Computed values

| Compound | Space group | Case | measured | Functional | Remark | Result |
|---|---|---|---|---|---|---|
| α-Y2Si2O7 | P-1 | +0.5% uniaxial strain along [001] | - | r2SCAN meta-GGA | - | static k value 13.1 |
| tetragonal CaCo2As2 | I4/mmm | in the YCo2As2 lattice | unstrained CaCo2As2 (I4/mmm): ordered moment 0.37 μB (for Co, 10 K, saturation magnetisation) | DFT (PBEsol) | - | DOS within ~0.2 eV of E_F 0.559 states/eV per atom; spin polarization near the Fermi level 22.35 %; largest local spin magnetic moment μ_spin 0.593 μ_B; MCA energy (positive for easy-axis anisotropy) 0.011 meV atom⁻¹; magnetocrystalline anisotropy energy per unit volume (positive values favor an easy axis) 0.115 MJ/m³; local orbital moment on the most magnetic species 0.034 μ_B |
| orthorhombic Cs2CaClI3 | Immm | - | - | DFT (PBEsol) | - | lowest Γ-point phonon frequency excluding acoustic modes (imaginary reported as negative) 14.88 1/cm |
| monoclinic PbCd3S4 | Cm | - | - | HSE06 hybrid DFT | - | relative energy E_rel (reference: Pm ordering) 0.967 meV atom⁻¹ |
| rhombohedral PdCuSn6 | R-3 | - | - | HSE12 | - | DOS within ~0.2 eV of E_F 0.331 states/eV per atom |
| Ti2HfS4Se2 | Cm | at 4 GPa | - | rev-vdW-DF2 | - | DOS within ~0.2 eV of E_F 0.209 states/eV per atom |
| triclinic C18H10F3NO6S4 | P-1 | under an applied pressure of 2 GPa | - | HSE06+D3(BJ) | doubtful: the cell isn't fully relaxed; without LO-TO splitting | highest optical phonon frequency at Γ 3260 1/cm |
| rhombohedral CuGaSi2O6 | R3 | - | - | HSE06 hybrid DFT | doubtful | directional harmonic mean hole mass ⟨1/m_h*⟩⁻¹ 4.142 m_0 |
| MgZnS2 | R3m | - | - | DD-RSH-CAM | - | calculated direct gap E_g,dir 4.670 eV |
| orthorhombic In3Ga5Sb5As3 | Pmm2 | +1% equibiaxial strain in (100) | - | DFT (PBEsol) | - | energy relative to the unstrained structure 1.819 meV atom⁻¹; direction-averaged in-plane stress σ_ip (positive for tension) 1.014 GPa |
| BaV2O5 | C2/m | - | - | r2SCAN meta-GGA | - | calculated electronic band gap 0.00 eV |
| Pd7PbAs2 | I4/mmm | - | - | AM05 | doubtful: it includes the strain energy of another functional's geometry | enthalpy of formation -0.29 eV per atom |
| tetragonal Ta2Pt2AlIn | P-4m2 | - | - | DFT (PBEsol) | without LO-TO splitting | highest optical phonon frequency at Γ 296 1/cm |
| PdPb4 | Ccce | - | - | DFT (PBEsol) | - | calculated density 11.59 g/cm³; average nearest-neighbor distance 2.856 Å; lattice parameter along the a axis 6.706 Å; b 12.10 Å; c 6.608 Å; ⟨d_NN⟩ (Pb site, 2-fold coordination) 2.882 Å |
| Pt2SnGeSe2 | P21 | - | - | HSE06 hybrid DFT | - | calculated direct gap E_g,dir 1.161 eV |
| monoclinic BeCdHgSe3 | Cm | - | - | DFT-LDA | - | directional harmonic mean hole mass ⟨1/m_h*⟩⁻¹ 0.116 m_0 |
| tetragonal Ta2Pt | I4/mcm | - | - | r2SCAN meta-GGA | - | average volume per atom 17.6 Å³/atom |
| LiNbO3-type ZnSnO3 | R3c | +1.5% biaxial strain in the (11-20) plane, other dimensions held | unstrained ZnSnO3 (R3c): band gap 3.4 eV | HSE06 hybrid DFT | - | calculated direct gap E_g,dir 2.876 eV; energy relative to the unstrained structure 6.162 meV atom⁻¹; direction-averaged in-plane stress σ_ip (positive for tension) 6.060 GPa |
| rhombohedral HfTeHI | R3m | under +6.75% shear between [1-100] and [0001] | - | DD-PBE0 | - | calculated electronic band gap 1.95 eV |
| tetragonal PtNi4 | I4/mmm | - | - | TASK | - | DOS within ~0.2 eV of E_F 1.417 states/eV per atom; spin polarization near the Fermi level -79.42 %; largest local spin magnetic moment μ_spin 0.811 μ_B |
| NaAlTiSe4 | I-4 | - | - | DFT (PBEsol) | - | CBM effective mass 0.90 m_0 |
| tetragonal Cr2FePt9 | P4/mmm | - | - | HSE12 | - | average volume per atom 14.9 Å³/atom |
| CBrN | Imm2 | - | CBrN (Pmmn): formation enthalpy 33.58 kcal/mol (298 K) | r2SCAN+D3(BJ) | - | enthalpy of formation 0.40 eV per atom |
| Hf3Pt | Pm-3n | - | - | HSE06 hybrid DFT | doubtful: it includes the strain energy of another functional's geometry | enthalpy of formation -0.58 eV per atom |
| monoclinic Pd3Se4 | C2/m | - | - | PBEsol+DMFT | - | maximum dynamically screened moment of a d shell in the paramagnetic state 0.046 μ_B; maximum instantaneous local moment of a d shell 0.934 μ_B; mass enhancement m*/m 1.057 |
| orthorhombic IrCo5Ni | Cmcm | - | - | r2SCAN meta-GGA | doubtful | relative energy E_rel (reference: I4mm ordering) -26.16 meV atom⁻¹ |
| K2CdCl4 | C2/m | - | - | MACE-MPA-0 (machine-learned potential) | - | enthalpy of formation -1.69 eV per atom |
| NaSrGeNbO6 | F-43m | - | - | BEEF-vdW | - | incompressibility 170 GPa |
| orthorhombic Cd3Hg2Te5 | Imm2 | - | - | r2SCAN meta-GGA | - | CBM effective mass 0.04 m_0 |
| tetragonal Ti2RuNiBi2 | I-42d | - | - | r2SCAN meta-GGA | - | average volume per atom 19.4 Å³/atom |
| orthorhombic Mn2NiPdAl4 | Pmmm | +4.5% equibiaxial strain in (001) | - | DFT (PBEsol) | - | net magnetic moment μ 0.56 Bohr magnetons per atom |
| triclinic Rh4Au2Ni5 | P-1 | - | - | MACE-MPA-0 (machine-learned potential) | - | incompressibility 190 GPa |